| compound | space group | case | experiment | method | remark | result |
|---|---|---|---|---|---|---|
| SiTe | Cmc21, no. 36 | under biaxial strain of -1% in the (010) plane | - | r2SCAN+D3(BJ) | - | lowest Γ-point phonon frequency excluding acoustic modes (imaginary reported as negative) 56.88 cm-1 |
| LaCu4In | F-43m, no. 216 | - | - | GGA-PBEsol | - | VRH shear modulus G 39.91 GPa; modulus of elasticity (Hill average) 106.4 GPa; elastic stiffness constant C11 143.7 GPa; elastic stiffness constant C12 87.98 GPa; elastic stiffness constant C44 50.81 GPa; Poisson's ratio from the Hill-averaged bulk and shear moduli 0.334 |
| Cr2Rh | Fd-3m, no. 227 | - | - | DFT-LDA | - | volume 11.7 Å³/atom |
| CsBiTe2 | R3m | - | - | r²SCAN | - | lowest Γ-point phonon frequency excluding acoustic modes (imaginary reported as negative) 41.72 cm-1; average lattice thermal conductivity at room temperature 1.008 W/(m·K); phonon thermal conductivity perpendicular to the c-axis at room temperature 1.103 W/(m·K); κph ∥ c at room temperature 0.819 W/(m·K); average lattice thermal conductivity of the isotopically pure crystal at room temperature 1.010 W/(m·K) |
| CsOsF6 | R-3, no. 148 | uniaxial [1-100] strain of +1.5% | - | r²SCAN | - | highest spin magnetic moment among all atomic sites 1.675 μB; strain energy Es 0.311 meV per atom; longitudinal stress in uniaxial tension (+) or compression (−) 0.360 GPa |
| MgScIrRh | F-43m, no. 216 | - | - | HSE12s | - | computed electronic band gap 0.00 eV |
| YFe2SiP | I4mm | - | - | TM | - | volume 13.9 Å³/atom |
| Ba2Sc2P2O | I4/mmm, no. 139 | - | - | r²SCAN | - | lowest Γ-point phonon frequency excluding acoustic modes (imaginary reported as negative) 56.40 cm-1 |
| HfZr2WN4 | P2/m, no. 10 | - | - | r²SCAN | - | volume 11.4 Å³/atom |
| B19 TiPd | Pmma | - | a = 4.56 Å (powder, X-ray diffraction, on the paper's own axes) | r²SCAN | - | length of lattice vector a 4.561 Å; lattice parameter b 2.778 Å; lattice constant c 4.875 Å; crystallographic density Dx 8.297 g/cm^3; average nearest-neighbor distance 2.722 Å; shortest bond length from Pd to its first coordination sphere 2.722 Å |
| Ag2CuSn | Pmmm, no. 47 | - | - | GGA-PBEsol | - | Poisson's ratio from the Hill-averaged bulk and shear moduli 0.376; vL (polycrystal) 3.876 km s⁻¹; vt (polycrystal) 1.725 km s⁻¹; θD from the mean sound velocity 226.2 K |
| CoCuAl | I4mm, no. 107 | - | - | PET-OMat-S (machine-learned potential) | without LO-TO splitting | highest-frequency Γ mode without LO–TO splitting 312 cm-1 |